Computed values

Experimentally, Sr2CuO3 (Immm) has a = 3.496 Å (X-ray powder diffraction, on the paper's own axes).
Task: estimate the r2SCAN result for distrontium copper trioxide (Sr₂CuO₃) (Immm, #71).
Answer: cell length a 3.510 Å, lattice constant b 3.929 Å, cell length c 12.59 Å, theoretical density 5.487 g/cm^3, mean NN distance 2.133 Å and shortest center-to-vertex distance in the Cu coordination polyhedron 1.939 Å

Q: What does PBEsol give for Al₃GaC₂O₂ (Fmm2, #42)?
A: The cell volume per atom is 11.4 A^3/atom.

Task: estimate the PBEsol result for KNaPbHgCl₆ (R3, #146).
Answer: cell volume per atom 28.5 A^3/atom

Task: estimate the HLE17 result for PdPt2TeS4Se (P1).
Answer: average DOS within approximately ±0.2 eV of the Fermi level 0.244 states/eV per atom

As measured, Cu2CdGeSe4 (I-42m) has a band gap of 1.14 eV (powder, external quantum efficiency edge).
Q: What does r2SCAN give for stannite Cu2CdGeSe4 (I-42m)?
A: The computed lowest direct bandgap is 0.156 eV.

Q: What does HSE06 give for Ti₃Pt₂CoAl₃ (P6̄2m, #189) (remark: without LO-TO splitting)?
A: The highest-frequency Γ mode without LO–TO splitting is 390 cm-1.

Task: estimate the optB88-vdW result for PbMoF₆ (R3̄, #148) (remark: doubtful: it includes the strain energy of another functional's geometry).
Answer: ΔE_f -2.56 eV per atom

Experiment gives CaCO3 (R-3c) at ambient pressure a volume of 12.25 Å³/atom (295 K, diffraction).
Task: estimate the r2SCAN result for calcite calcium carbonate (R3̄c, #167) (at 4 GPa).
Answer: cell volume per atom 11.8 A^3/atom

Q: What does HSE06 give for ScZnGa₂ (R3̄m, #166)?
A: The average DOS within approximately ±0.2 eV of the Fermi level is 0.274 states/eV per atom and the Fermi-surface average of v_F is 7.235 10⁵ m/s.

Q: What does r2SCAN give for SrSnCl₆ (Fm3̄m, #225)?
A: The ΔE_f is -1.66 eV per atom.

Task: estimate the r²SCAN+SOC result for LaCu₄In (Cmmm, #65).
Answer: average DOS within approximately ±0.2 eV of the Fermi level 0.507 states/eV per atom

Q: What does r2SCAN give for ZrIrAuAl (F4̄3m, #216)?
A: The cell volume per atom is 17.0 A^3/atom.

Task: estimate the HSE06 result for Rh₄As₄Se₃S (R3, #146).
Answer: highest Gamma-point phonon wavenumber of the calculated cell 366.3 cm-1 and excess enthalpy over a mechanical mixture of P213 RhAsS and P213 RhAsSe 9.231 meV atom⁻¹

Task: estimate the BEEF-vdW result for ZrSn₂S₆ (C2/m, #12) (remark: doubtful).
Answer: conduction-band effective mass 1.17 m_e

Q: What does PET-OMAD-S (machine-learned potential) give for Ga₃PAsSb (Imm2, #44)?
A: The elastic Debye temperature θ_D is 301.8 K.

Task: estimate the PBEsol result for RbK₂NaBr₄ (P2/m, #10) (+3% biaxial strain parallel to (001), zero out-of-plane strain).
Answer: lowest Γ-point phonon frequency excluding acoustic modes (imaginary reported as negative) 34.97 cm-1, mean high-frequency relative permittivity 2.610 and directionally averaged long-wavelength refractive index 1.615